Mo-Pt-Zn compound MoPt₂Zn in P4/mmm, NM calculation; r2SCAN; theoretical electronic band gap: 0.00 eV
ErPdTl in P-62m; PBE (remark: 4f levels left out); theoretical electronic band gap: 0.00 eV
Li3NiFeO5 in C2; r2SCAN; theoretical electronic band gap: 0.09 eV
calcium aluminum arsenide (Ca₃Al₂As₄) in C2/c; r²SCAN+rVV10; theoretical electronic band gap: 1.38 eV
Lu-Ni-Al compound LuNiAl₄ in Cmcm; PBE; theoretical electronic band gap: 0.00 eV
Cs₂PoF₆ in Fm3̄m; HSE06; theoretical electronic band gap: 6.36 eV
Sr2GaRuO6 in P4/mcc; r2SCAN; theoretical electronic band gap: 1.32 eV
ICl₃ in P1̄; HSE06; theoretical electronic band gap: 2.63 eV
potassium cadmium indium arsenide (KCdInAs₂) in I4̄m2; HSEsol; theoretical electronic band gap: 0.49 eV
K-Au-Tl-Sn compound K₄AuTlSn₃ in P1; HSE06; theoretical electronic band gap: 0.61 eV
Mg₂PN₃ in Cmc2₁; r2SCAN; theoretical electronic band gap: 4.30 eV [expt.: band gap 5.0 eV (powder, diffuse reflectance)]
Cu₃SbI₆ in P31m; DD-r²SCANH with spin-orbit coupling; theoretical electronic band gap: 1.82 eV
Ba₃SiO₃ in Cmcm; DD-r²SCANH with spin-orbit coupling; theoretical electronic band gap: 1.78 eV
thallium cadmium tin telluride (Tl₂CdSnTe₄) in I4̄2m; HSEsol; theoretical electronic band gap: 0.68 eV
BiInO3 in Pna21; HSE06; theoretical electronic band gap: 4.15 eV
Cs2TaI7 in Fm-3m; HSE06; theoretical electronic band gap: 0.75 eV
Li3B2O4F in C2/c; PBEsol; theoretical electronic band gap: 6.10 eV
InPaF8 in P-4; DD-r²SCANH with spin-orbit coupling; theoretical electronic band gap: 8.35 eV
cobalt rhenium oxide (CoReO₄) in C2/m; r²SCAN+U+rVV10; theoretical electronic band gap: 0.97 eV
PaOClF₂ in Pnma; r²SCAN+rVV10; theoretical electronic band gap: 3.10 eV
calcium platinum arsenide (CaPt₄As₂) in P4₂/mnm; r2SCAN; theoretical electronic band gap: 0.00 eV
BaCuSb in P63/mmc; HSE06 with spin-orbit coupling; theoretical electronic band gap: 0.17 eV
Co-Rh-Pt compound Co₂Rh₂Pt in P4₁2₁2; r2SCAN; theoretical electronic band gap: 0.00 eV
rubidium manganese phosphide (RbMn₂P₂) in I4/mmm; r2SCAN; theoretical electronic band gap: 0.00 eV
Al₂ScCON in R3̄m; HSE06; theoretical electronic band gap: 1.09 eV
nickel beryllium silicide (NiBeSi) in Pnma, NM calculation; PBE; theoretical electronic band gap: 0.00 eV
Pt₂Ge₃Ir₂S₅ in P1; r2SCAN; theoretical electronic band gap: 0.24 eV
KBF₄ in P3̄m1; HSE06; theoretical electronic band gap: 10.28 eV
LaYSeS2 in Cmc21; HSE06; theoretical electronic band gap: 1.45 eV
LiLaS2 in Pna21; r2SCAN; theoretical electronic band gap: 2.57 eV
AuAgBr₂Cl₂ in C2/c; HSE06; theoretical electronic band gap: 1.59 eV
beta-TaON in P21/c; HSE06; theoretical electronic band gap: 3.14 eV [expt.: band gap 2.4 eV (powder, metal-loaded photocatalyst)]